Formula; Space group; System; experiment; Theory; Remark; Result
YRu3AlSi; P-6m2, hexagonal; -; -; DFT (r2SCAN); -; DOS near E_F (about ±0.4 eV) 0.863 states/eV per atom
CaC2(001) surface; I4/mmm, tetragonal; d_slab = 12.7 Å; -; DFT (r2SCAN); -; "mean nearest-neighbour distance 1.683 Å; vertical distance between the film's topmost and bottommost nuclei 10.76 Å; minimum atomic pair distance r_min 1.252 Å"
Sr2ZrNbO6; P4/m, tetragonal; -; -; MACE-MPA-0 (machine-learned potential); -; mean atomic volume 14 Å³/atom
Si3CGe2; Cm, monoclinic; neutral germanium-on-carbon antisite defect, 30-atom host supercell, chemical potentials taken from the elemental phases; -; DFT (PBE); -; E_f -0.1 eV
GeSb2Se4; R3m, rhombohedral; -; -; DFT (LDA); -; mean atomic volume 24 Å³/atom
φ-AgIn2(101) surface; -; d_slab = 4.5 Å; -; PET-MAD-S 1.6 (machine-learned potential); -; E_surf 0.6 J m-2
sidorenkite (Na3MnCPO7); -; -; -; DFT (PBEsol); doubtful; hole effective mass (harmonic mean over directions) 1.944 m_0
La2ScInO6; P21/c; (010) surface, 11.7 Å film; -; WC; doubtful: it includes the strain energy of another functional's geometry; E_surf 1.2 J m-2
soda niter (NaNO3); -; substitutional silicon impurity at the nitrogen site, with 25% silicon; -; LAK; -; "total spin magnetic moment of the cell 0.999 μB; largest atomic spin magnetic moment 0.296 μB"
tetragonal LaOCl; P4/nmm; (100) surface, 8.3 Å film; -; PBE+D3(BJ); -; ionization potential (IP) 5.9 eV
PtAl(110) surface; P4/mmm, tetragonal; d_slab = 4.5 Å; -; DFT (PBEsol); -; "mean nearest-neighbour distance 2.589 Å; vertical distance between the film's topmost and bottommost nuclei 2.192 Å; minimum atomic pair distance r_min 2.589 Å"
cubic PbF2; -; -; band gap 5.0 eV (CaF2 type, approximate); rSCAN; -; calculated bandgap energy 4.8 eV
ZrV2N3; P-3m1; -; -; DFT (r2SCAN); -; mean atomic volume 10 Å³/atom
RuCuAl4(100) surface; I422, tetragonal; d_slab = 9.0 Å; -; vdW-DF-C09; -; E_vac − E_F 4.2 eV
HgZnSeTe; R3m; -; -; HSEsol; -; calculated bandgap energy 0.5 eV
Rh2O3; R-3c, rhombohedral; substitutional platinum impurity at the rhodium site, 1 out of 16; -; DFT (PBEsol); -; ΔE_sub 1.8 eV
gamma-CuCl(110) surface; -; d_slab = 11.5 Å; bulk CuCl (F-43m): band gap 3.4 eV (4 K); hybrid DFT (HSE06); doubtful: the cells may differ in a second way, such as a distortion that only some of them made, so their differences needn't come from the stated change; calculated E_g^dir 3.258 eV
WMo2; -; (010)-oriented film, ~9 Å slab cut parallel to {110} of the cubic parent structure, with Ru occupying the outermost Mo sites; -; DFT (LDA); -; DOS near E_F (about ±0.2 eV) 1.168 states/eV per atom
ordered Ga0.25Al0.75P0.25Sb0.5As0.25; Pm, monoclinic; substitutional tellurium impurity at the antimony site (next to 4 Al), 1 out of 8; -; DFT (LDA); doubtful: it includes the strain energy of another functional's geometry; ΔE_sub 0.2 eV
Li2AgIn; F-43m, cubic; substitutional copper impurity at the silver site, 1 out of 8; -; DFT (PBEsol); -; "lattice parameter a 6.456 Å; average nearest-neighbor distance at the 8-coordinate dopant site 2.726 Å; ΔV_atom/V_atom -1.361 %"
Sc2Ti2O7; C2/m, monoclinic; -; -; DFT (LDA); -; mean atomic volume 13 Å³/atom
LaLuAl2O6; R3; -; -; DFT (PBE); -; "density 7.145 g/cm3; mean nearest-neighbour distance 1.987 Å; lattice parameter a 5.333 Å; unit cell dimension c 13.13 Å; average distance d_avg from Lu to the 6 nearest atoms 2.297 Å; average distance d_avg from La to the 6 nearest atoms 2.520 Å"
PtNiSi2; Pmc21; -; -; DFT (LDA); -; "lattice parameter a 3.429 Å; b 5.736 Å; unit cell dimension c 5.311 Å; density 9.856 g/cm3; mean nearest-neighbour distance 2.298 Å; minimum atomic pair distance r_min 2.275 Å"
EuPd2; Fd-3m; -; -; DFT (PBEsol); doubtful; "DOS near E_F (about ±0.4 eV) 1.449 states/eV per atom; degree of spin polarisation around E_F 69.28 %"